indium aluminum gallium selenide InAlGaSe₃ (space group Cm) by rev-vdW-DF2 -> directional harmonic mean hole mass ⟨1/m_h*⟩⁻¹ 2.084 mₑ, ΔE_mix vs. C2/m InGa₂Se₃ and C2/m InAl₂Se₃ -3.689 meV atom⁻¹
Cd₆SSe₄Te (space group Cm), neutral Cd vacancy defect (site 5 of 6), 36-atom cell, from the pure elements by r²SCAN -> formation energy E_f 3.63 eV
Ta₂Nb₄As₃P₃ (space group Cm), substitutional vanadium on the Nb site (site 1 of 4), 1 in 12 by r2SCAN+SOC (remark: doubtful: it includes the strain energy of another functional's geometry) -> energy of substitution 0.64 eV
ordered In₀.₇₅Al₀.₂₅N (space group Pc), neutral N vacancy defect (site 2 of 4), 32-atom cell, from the pure elements by HSE (remark: doubtful: it includes the strain energy of another functional's geometry) -> formation energy E_f 2.24 eV
Ag₈In intermetallic (space group I4/mmm), (100) facet, 17.3 Å film by HSEsol (remark: doubtful: it includes the strain energy of another functional's geometry) -> E_surf 1.06 J m-2
cesium silver cadmium telluride CsAgCdTe₂ (space group I4̄m2), (100) facet, 4.6 Å film by N12-SX -> electron affinity 2.64 eV
Li2SiO3 (space group Cmc21), (110) surface, 4.7 Å film by GGA-PBEsol -> E_surf 0.99 J m-2
YZrN2 (space group P4/mmm), (110) surface, 9.4 Å film by r²SCAN (remark: doubtful) -> workfunction 1.70 eV
tantalum gallium boride Ta₅GaB₂ (space group Fmmm), neutral Ga-on-Ta antisite defect (14-fold site), 32-atom cell by DFT-LDA -> density of states within about 0.4 eV of the Fermi energy 0.407 states/eV per atom
Ga7N3P4 (space group Cm), Pb substituting for Ga (site 4 of 7), 1 in 21 by SOGGA -> energy of substitution 2.94 eV
In₈N₃Sb₅ (space group Cm), neutral In vacancy defect (site 1 of 8), 48-atom cell, from the pure elements by r²SCAN -> formation energy E_f 0.92 eV
rock-salt AgCl (space group Fm3̄m) by GGA-PBEsol -> ΔE_f -0.42 eV per atom; vs observed: formation enthalpy -127.07 kJ/mol, or -0.65849 eV/atom (cerargyrite, 298 K)
Sc₂Mn₃Fe intermetallic (space group P6₃/mmc), neutral Mn-on-Fe antisite defect, 36-atom cell, from the pure elements by GGA-PBEsol -> formation energy E_f 0.19 eV
CsCl-type CoAl, substitutional Ge on the Co site, 1 in 16 by SCAN -> density of states within about 0.4 eV of the Fermi energy 0.367 states/eV per atom, degree of spin polarisation around E_F 29.48 %, net magnetic moment of the simulation cell (spin only) 7.628 μ_B, highest spin magnetic moment among all atomic sites 0.850 μ_B
Ag₂TeI₄(100) surface (space group I4/m), 8.0 Å film by N12-SX -> theoretical minimum direct band gap 2.249 eV
Zr₆Ga₂Al intermetallic (space group P6̄2m), (101̄0) facet, 6.5 Å film by GGA-PBEsol -> E_surf 2.01 J m-2
CdAt2 (space group R-3m), sheet, 1 layer by r2SCAN+D3(BJ) -> effective mass of electrons 0.41 mₑ
potassium tantalum nitride KTaN₂ (space group I4̄2d), (110) facet, 8.2 Å film by HSE -> theoretical energy gap 1.82 eV; vs observed: bulk KTaN2 (Pbca): band gap 2.5 eV (powder, diffuse reflectance)
MgCd2STe2 (space group P3m1) by HSEsol -> theoretical energy gap 1.20 eV
SiN2 (space group Pa-3), (001) surface, 11.1 Å film by rSCAN -> theoretical minimum direct band gap 3.949 eV
VS₂N₃Cl₂ (space group P1̄), neutral N vacancy defect (next to 1 S and 1 V), 32-atom cell by r²SCAN -> net magnetic moment of the simulation cell (spin only) 1 μ_B, highest spin magnetic moment among all atomic sites 0.964 μ_B
VMo₄Ir₅ intermetallic (space group P4/mmm), (101) facet, 10.8 Å film by vdW-DF-cx -> theoretical energy gap 0.00 eV
platinum palladium boride Pt₂Pd₄B (space group Fddd), neutral Pt vacancy defect, 28-atom cell, from the pure elements by TM (remark: doubtful: it includes the strain energy of another functional's geometry) -> formation energy E_f 1.84 eV
D019 WCo₃ by PBEsol+DMFT -> largest paramagnetic-state d-shell local moment at long times 0.232 μ_B, highest instantaneous on-site magnetic moment of the d electrons 1.463 μ_B
Co₅Ni₂Al₇ intermetallic (space group C2/m), neutral Co-on-Ni antisite defect, 28-atom cell by r²SCAN -> density of states within about 0.4 eV of the Fermi energy 0.364 states/eV per atom, degree of spin polarisation around E_F 40.33 %, net magnetic moment of the simulation cell (spin only) 5.623 μ_B, highest spin magnetic moment among all atomic sites 0.798 μ_B
L12 TiPd3 (space group Pm-3m) by TPSS (remark: doubtful: the average over energy may be far from the value at the Fermi level itself, and can even change the other way) -> density of states within about 0.4 eV of the Fermi energy 0.893 states/eV per atom
manganese ruthenium zinc nitride Mn₂RuZnN (space group P4/mmm), neutral N vacancy defect, 40-atom cell by GGA-PBEsol -> density of states within about 0.4 eV of the Fermi energy 0.622 states/eV per atom, net magnetic moment of the simulation cell (spin only) 0.000 μ_B, highest spin magnetic moment among all atomic sites 2.453 μ_B
Zr₄AuGa intermetallic (space group P4/mcc), neutral interstitial Ga, 24-atom cell by HSE -> density of states within about 0.4 eV of the Fermi energy 0.763 states/eV per atom
hafnium oxide Hf₄O (space group R3̄), neutral Hf vacancy defect (14-fold site), 30-atom cell, O-rich by GGA-PBEsol (remark: doubtful) -> formation energy E_f 1.47 eV
double perovskite Ca₂FeOsO₆ (space group P2₁/c) by r²SCAN -> highest spin magnetic moment among all atomic sites 4.040 μ_B
calcium platinum silicide CaPtSi (space group Pnma), (010) facet, 6.5 Å film by HSE12 -> density of states within about 0.2 eV of the Fermi energy 0.310 states/eV per atom
Ga₂Al₃Sb₄P (space group Cm) by r²SCAN -> average volume per atom 27.3 Å³ per atom